First-principles data

Q: What does vdW-DF-C09 give for SrRuO3 (SRO) (space group Imma)?
A: The mean density of states in a window of roughly ±0.2 eV centred on E_F is 0.536 states/eV per atom, the electron spin polarization in an energy window around E_F is -18.47 % and the largest atomic spin magnetic moment is 1.155 Bohr magnetons.
In the lab, SrRuO3 (Pnma) shows an ordered moment of 1.4 μB (for Ru, neutron powder diffraction).

Q: What does SCAN give for MoN (molybdenum mononitride) (space group P6_3/mmc)?
A: The mean density of states in a window of roughly ±0.2 eV centred on E_F is 0.343 states/eV per atom.